r²SCAN+rVV10 gives the (100) Ca1 Ni2 O5 surface in Pmmn (8.9-Å-thick slab) a largest local spin magnetic moment μ_spin of 0.791 μ_B. SCAN+rVV10 gives a sheet of MnS2 in P-3m1 (1 layer) a largest local spin magnetic moment μ_spin of 3.107 μ_B. DFT (PBEsol) gives the (10-10) Br3 Cs1 Mn1 surface in P6_3/mmc (19.6-Å-thick slab) (remark: not the ground state) a largest local spin magnetic moment μ_spin of 4.457 μ_B. DFT (LDA) gives RbIrPoO6 in P312 a largest local spin magnetic moment μ_spin of 0.978 μ_B. DFT (r2SCAN) gives the point defect H_i^× in Br5 Fr2 Na3 in C2/m (cell size N_atoms = 30) (remark: doubtful) a largest local spin magnetic moment μ_spin of 0.738 μ_B. HISS predicts that Cu1 Mo1 O4 in Cmcm has a largest local spin magnetic moment μ_spin of 0.817 μ_B. hybrid DFT (HSE06) gives the point defect Si_Al in Al1 Fe1 O6 Sr2 in P4/mmm (1 in every 4 substituted) a largest local spin magnetic moment μ_spin of 3.232 μ_B. hybrid DFT (HSE06) predicts that the point defect Si_Ge in Fe1 Ge1 Mn2 N1 in I4/mcm (1 in every 8 substituted) has a largest local spin magnetic moment μ_spin of 2.808 μ_B. mBEEF gives Ir substituting for Si in SrSiO3 in Pm-3m (1 in 8) (remark: doubtful: differences from other cells or methods may come from unequal k-meshes, smearings or other settings) a largest local spin magnetic moment μ_spin of 0.515 μ_B. hybrid DFT (HSE06) predicts that the (100) surface of CdNiF4 in Cmmm (10.4 Å film) has a largest local spin magnetic moment μ_spin of 1.803 μ_B. HISS gives a sheet of CrI3 in R-3 (2 layers) a largest local spin magnetic moment μ_spin of 3.372 μ_B. DFT (LDA) predicts that the point defect Ir_Mg in akimotoite (MgSiO3) in R-3 (1 in every 14 substituted) (remark: doubtful: differences from other cells or methods may come from unequal k-meshes, smearings or other settings) has a largest local spin magnetic moment μ_spin of 0.706 μ_B. r²SCAN+D3(BJ) gives Sr2ScRuO6 in C2/m (remark: not the ground state) a largest local spin magnetic moment μ_spin of 1.760 μ_B. Experiment gives Sr2ScRuO6 (P21/c) an ordered moment of 1.97 μB (for Ru, 3 K, neutron powder diffraction). DFT (LDA) predicts that Cs4 O4 Ru1 in C2/m has a largest local spin magnetic moment μ_spin of 1.230 μ_B. r²SCAN0 predicts that Ni2 O4 Sn1 in Fd-3m has a largest local spin magnetic moment μ_spin of 1.754 μ_B. mBJ gives RbCuMnTe2 in F222 a largest local spin magnetic moment μ_spin of 4.158 μ_B.